cubic BaZrO3, -1% biaxial strain in the (110) plane by rigid-ion Morse (force field) -> E(ε) − E(0) 3.251 meV atom⁻¹, average in-plane stress (σxx + σyy)/2 (tensile > 0) -3.586 GPa
PbZn2Se3 (space group Immm) by PBEsol -> crystal density 7.341 g/cm^3, average nearest-neighbour interatomic distance 2.640 angstrom, lattice constant a 3.849 angstrom, b 5.778 angstrom, lattice parameter c 11.69 angstrom, average Pb-site bond length (6 nearest neighbors) 2.927 angstrom
CSi3 (space group P3m1), -0.5% biaxial strain in the (0001) plane by GFN1-xTB (tight binding) -> volume 16 Å^3/atom
WSSe, 2D sheet by r2SCAN+rVV10 (remark: doubtful) -> electron affinity (EA) 4.2 eV
ZrRuN2 (space group R-3m) by PET-OMat-S (machine-learned potential) (remark: without LO-TO splitting) -> top zone-centre optical mode 595 cm⁻¹
AlAs by HSE06@PBE -> computed energy gap 2.1 eV; vs expt.: band gap = 2.16 eV (approximate)
Cs2NaBiF6 (space group P4/mmm) by PBE+D4 -> E_f -2.6 eV/atom
TiSiO4 (space group C2), -1% biaxial strain in the (001) plane by PBEsol -> E(ε) − E(0) 0.793 meV atom⁻¹, average in-plane stress (σxx + σyy)/2 (tensile > 0) -0.472 GPa
ZrSiO4 (space group Cmmm), at 6 GPa by MACE-MPA-0 (machine-learned potential) -> wavenumber of the lowest-lying optical phonon at the Brillouin zone centre (negative if imaginary) 121.0 cm⁻¹
Pb2O3 (space group P21/c) by LAK -> volume 16 Å^3/atom; vs expt.: volume = 15.28 Å³/atom (diffraction)
B2NP (space group R3m) by AM05 -> volume 9 Å^3/atom
Ag8Cu7Al (space group P3m1) by EAM (force field) -> C44 28.01 GPa, Poisson's ratio (Hill) 0.368, longitudinal wave speed cL in a polycrystal 4.096 km s⁻¹, transverse wave speed cT in a polycrystalline solid 1.874 km s⁻¹, elastic Debye temperature θD 254.2 K
TbMn2Cu2Al8 (space group C2/m) by PBE -> volume 15 Å^3/atom
LaPd2Si2 (space group I4/mmm) by LDA -> average DOS within approximately ±0.2 eV of the Fermi level 0.523 states/eV per atom
Ca4PSbO (space group I4mm) by HSE06@PBE -> computed energy gap 2.0 eV
CsCl-type MgPd (space group Pm-3m), +3% uniaxial strain along [001], other dimensions held by PBEsol -> average DOS within approximately ±0.2 eV of the Fermi level 0.417 states/eV per atom, tension-positive uniaxial stress 2.139 GPa
W2Mo2S5Se3 (space group Cm), +2.25% shear strain between [001] and [010] by PBE+D3(BJ) -> computed minimum direct band gap 1.350 eV
Au4VO4 (space group I-42m) by LAK -> computed energy gap 0.0 eV
CoAuAl3 (space group P3m1), +2% uniaxial strain along [0001] by PBE -> average DOS within approximately ±0.2 eV of the Fermi level 0.226 states/eV per atom
GeSb2SeTe3, 2D sheet, +1% biaxial strain in its plane by PBEsol -> E(ε) − E(0) 1.487 meV atom⁻¹, avg. in-plane σ2D (tension > 0) 1.139 N/m
ScZrCu2 (space group Pm) by PW91 (remark: doubtful: it includes the strain energy of another functional's geometry) -> E_f -0.2 eV/atom
ordered MoS0.25Se1.75 (space group P3m1), +1% biaxial strain in the (0001) plane by PBE+D3(BJ) -> volume 20 Å^3/atom
Si2Bi3PO14 (space group P1) by PBEsol -> volume 13 Å^3/atom
Sc4InAl2N7 (space group R3m) by PBE -> electron effective mass 0.48 m₀